{"formula": "PbHf3Se8", "sg": "Cmmm", "case": "-1.5% uniaxial strain along [010]", "xc": "PBEsol", "volume [Å³ per atom]": 26.5}
{"formula": "Na3N", "sg": "P63/mmc", "xc": "PBEsol", "density [g/cm³]": 2.137, "mean distance to the nearest neighbour [Å]": 2.494, "lattice constant a [Å]": 4.391, "lattice constant c [Å]": 7.724, "mean distance from the N site to its 11 nearest neighbours [Å]": 2.717}
{"formula": "PtNi3Si4", "sg": "R3", "case": "-4.5% biaxial strain in the (0001) plane", "xc": "PET-OMAD-S (machine-learned potential)", "volume [Å³ per atom]": 11.8}
{"formula": "C", "case": "freestanding sheet, +3% biaxial strain in its plane", "xc": "PBEsol", "energy relative to the unstrained cell [meV/atom]": 57.28, "mean in-plane stress, positive in tension [N/m]": 10.98}
{"formula": "MgZn2S2Se", "sg": "P3m1", "xc": "PET-OMat-S+D3(BJ) (machine-learned potential)", "elastic constant C44 [GPa]": 18.14, "Poisson's ratio (Hill average)": 0.337, "longitudinal speed of sound in a polycrystal [km/s]": 5.023, "transverse speed of sound in a polycrystal [km/s]": 2.492, "elastic Debye temperature [K]": 299.6}
{"formula": "MnCoNi2", "sg": "Pmmm", "case": "+1.5% biaxial strain in the (010) plane", "xc": "MEAM (force field)", "volume [Å³ per atom]": 11.5}
{"formula": "In2Al4As4BiP", "sg": "P3m1", "case": "at 6 GPa", "xc": "PBEsol", "density of states within about 0.4 eV of the Fermi level [states/eV per atom]": 0.145}
{"formula": "RbMn4F13", "sg": "I-4", "xc": "r²SCAN", "net magnetic moment [μB per atom]": 0.89}
{"formula": "tetragonal HfO2", "xc": "GW (G0W0@PBE)", "calculated band gap [eV]": 6.34, "observed": "HfO2 (monoclinic, P21/c): band gap 5.7 eV"}
{"formula": "MoPt2Ni2Si4", "sg": "P3m1", "xc": "RPBE", "volume [Å³ per atom]": 15.5}
{"formula": "Li3Au", "sg": "Fm-3m", "xc": "PET-MAD-S 1.6 (machine-learned potential)", "formation energy [eV per atom]": -0.39}
{"formula": "SnGeSi6", "sg": "R3m", "xc": "PBE", "lattice constant a [Å]": 7.987, "lattice constant c [Å]": 9.755, "density [g/cm³]": 3.326, "mean distance to the nearest neighbour [Å]": 2.421, "shortest distance from Ge to its first shell of neighbours [Å]": 2.437, "longest distance from Ge to its first shell of neighbours [Å]": 2.586}
{"formula": "Fe7Pd", "sg": "Cmmm", "case": "+2% uniaxial strain along [100], other dimensions held", "xc": "PBE", "density of states within about 0.2 eV of the Fermi level [states/eV per atom]": 0.933, "spin polarisation near the Fermi level [%]": -6.76, "largest spin moment on one atom [μB]": 2.719, "energy relative to the unstrained cell [meV/atom]": 2.390, "uniaxial stress, positive in tension [GPa]": 3.148}
{"formula": "zinc blende InP", "sg": "F-43m", "case": "+0.5% biaxial strain in the (001) plane", "xc": "HSE06@PBE", "calculated smallest direct gap [eV]": 1.042, "observed": "unstrained InP (zinc blende, F-43m): band gap 1.34 eV (300 K)"}
{"formula": "CsNaSe", "sg": "F-43m", "xc": "SCAN", "lowest optical phonon at the zone centre (negative if imaginary) [cm⁻¹]": 79.45}
{"formula": "SnS2", "case": "freestanding sheet", "xc": "PBE", "mean in-plane Young's modulus of the sheet [N/m]": 65.89}
{"formula": "RhPtCuAl", "sg": "F-43m", "case": "at 6 GPa", "xc": "PBE", "volume [Å³ per atom]": 13.9}
{"formula": "C40 CrSi2", "case": "+1.2% uniaxial strain along [0001]", "xc": "r²SCAN", "calculated band gap [eV]": 0.59, "observed": "unstrained CrSi2 (P6222): band gap 0.3 eV (300 K)"}
{"formula": "FeCoB2", "sg": "Amm2", "case": "+4.5% shear strain between [001] and [100]", "xc": "r²SCAN", "net magnetic moment [μB per atom]": 0.28}
{"formula": "Li2BiSbS4", "sg": "Pmma", "case": "at 1 GPa", "xc": "HSE06", "calculated band gap [eV]": 0.00}
{"formula": "rutile TiO2", "sg": "P42/mnm", "case": "+0.75% biaxial strain in the (001) plane", "xc": "r²SCAN", "volume [Å³ per atom]": 10.6, "observed": "unstrained TiO2 (P42/mnm): volume 10.39 Å³/atom (diffraction)"}
{"formula": "BiRh2CrO6", "sg": "R3", "xc": "r²SCAN", "largest spin moment on one atom [μB]": 2.870}
{"formula": "AuCuSn2", "sg": "P-6m2", "case": "+1.6% biaxial strain in the (0001) plane", "xc": "PBE", "lattice constant a [Å]": 4.379, "lattice constant c [Å]": 10.60, "density [g/cm³]": 9.398, "mean distance to the nearest neighbour [Å]": 2.689, "shortest distance from Cu to its first shell of neighbours [Å]": 2.457, "longest distance from Cu to its first shell of neighbours [Å]": 2.811}
{"formula": "HgAs2O6", "sg": "P-31m", "case": "+0.75% biaxial strain in the (0001) plane", "xc": "PBEsol", "energy relative to the unstrained cell [meV/atom]": 1.340, "mean in-plane stress, positive in tension [GPa]": 2.708}
{"formula": "CrTaS4", "case": "freestanding sheet", "xc": "r²SCAN", "remark": "not the ground state", "net magnetic moment [μB per atom]": 0.49}
{"formula": "Li3LaPBi", "sg": "P3m1", "xc": "HSE06", "calculated smallest direct gap [eV]": 1.297}
{"formula": "RbAgMnO3", "sg": "Pna21", "xc": "PBE+U", "net magnetic moment [μB per atom]": 0.50}
{"formula": "SrPbBr4", "sg": "P4/nmm", "xc": "vdW-DF-C09", "lowest optical phonon at the zone centre (negative if imaginary) [cm⁻¹]": -38.62}
{"formula": "Sr2ZrTiO6", "sg": "P4/mcc", "xc": "HSE06", "calculated smallest direct gap [eV]": 4.161}
{"formula": "cubic perovskite SrTaO3", "xc": "r²SCAN", "lowest optical phonon at the zone centre (negative if imaginary) [cm⁻¹]": 92.75}
{"formula": "In3GaSb2P2", "sg": "Cmm2", "case": "at 1 GPa", "xc": "PBEsol", "remark": "without LO-TO splitting", "highest zone-center phonon frequency [cm⁻¹]": 302}
{"formula": "CsCl-type ThSb", "xc": "PBEsol+SOC", "formation energy [eV per atom]": -0.85}